Calculated properties

Ga3Hg3S3Te2Se (space group P31m) by DFT-LDA → D(E) averaged from about 0.4 eV below to about 0.4 eV above E_F 0.228 states/eV per atom
NiVSrAs2 (space group I-4m2) by r2SCAN meta-GGA → lowest zone-center optical phonon frequency (negative if imaginary) 91.71 cm⁻¹
CsTaF3 (space group Pm-3m), on the lattice of CsVF3 by PBEsol+D3(BJ)-ATM (remark: doubtful: the cells may be in different spin or electronic states, so their differences needn't come from the stated change) → Γ-point frequency of the computational cell's topmost phonon branch 525.0 cm⁻¹
K2NaLiSSe (space group Pmm2) by r2SCAN+D3(BJ) → electron effective mass m* 0.31 m0
PbZnCu2O4 (space group C2/m), with the lattice vectors of Cu2ZnSnO4 by DFT-LDA → D(E) averaged from about 0.2 eV below to about 0.2 eV above E_F 0.314 states/eV per atom
PtCd2O4 (space group Pbam) by r2SCAN meta-GGA → lowest zone-center optical phonon frequency (negative if imaginary) 70.23 cm⁻¹
rock-salt titanium nitride (space group Fm-3m) by PET-OMAD-S (machine-learned potential) → polycrystalline P-wave velocity 9.546 km s⁻¹, aggregate shear-wave velocity V_S 5.481 km s⁻¹, θ_D from elastic constants 862.5 K [experiment: longitudinal speed of sound = 9.4 km/s (Brillouin scattering), transverse speed of sound = 5.72 km/s (Brillouin scattering), Debye temperature = 636 K (B1, calorimetric, computed per mole of metal atoms only, low-temperature specific heat)]
Mg3RhCd2 (space group P4/mmm) by HSE03 → D(E) averaged from about 0.2 eV below to about 0.2 eV above E_F 0.236 states/eV per atom
B3Sb2P (space group Cmc21) by r2SCAN+D3(BJ) → mean atomic volume 15.4 A^3/atom
Ni2PtTi (space group Cmcm) by r2SCAN meta-GGA → calculated E_g 0.00 eV
PbO (space group Fm-3m) by HISS+SOC → mean atomic volume 17.3 A^3/atom [experiment: PbO (P4/nmm): volume = 19.83 Å³/atom (295 K, diffraction)]
Zn5S2SeTe2 (space group Cm), (001) biaxial strain, ε = +1% by r2SCAN meta-GGA → calculated E_g^dir 1.544 eV
calcium stannate (CaSnO3) (space group Cmcm) by LDA (VWN) (remark: doubtful: it includes the strain energy of another functional's geometry) → energy difference ΔE with respect to the R-3 phase 10.20 meV atom⁻¹
HfVCN (space group P4/nmm) by r2SCAN meta-GGA → mean atomic volume 10.6 A^3/atom
InAgZr2 (space group Pmm2) by PET-MAD-S 1.6 (machine-learned potential) → mean atomic volume 20.8 A^3/atom
Mg3BeSe4 (space group I-42m) by LAK → calculated E_g 3.89 eV